Computed values

Q: What does PBE+U give for Ba4 Fe6 O16 Re1 (C2)?
A: The magnetic moment is 0.04 μ_B/atom.

Q: What does DFT-r2SCAN give for luzonite-type Ga3InN4?
A: The calculated Eg is 1.39 eV.
In experiments on Ga3InN4 (alloy, P63mc), the band gap is 2.55 eV (film, 105 nm, 295 K, optical transmission).

Q: What does vdW-DF-C09 give for tetragonal thallium monoselenide (I4/mcm)?
A: The lowest optical-branch frequency at the BZ center (negative for an imaginary mode) is 30.14 cm-1.

Task: estimate the PET-OMat-S (machine-learned potential) result for Cd4 Se1 Te3 (R3m).
Answer: V/N 34.7 Å³ per atom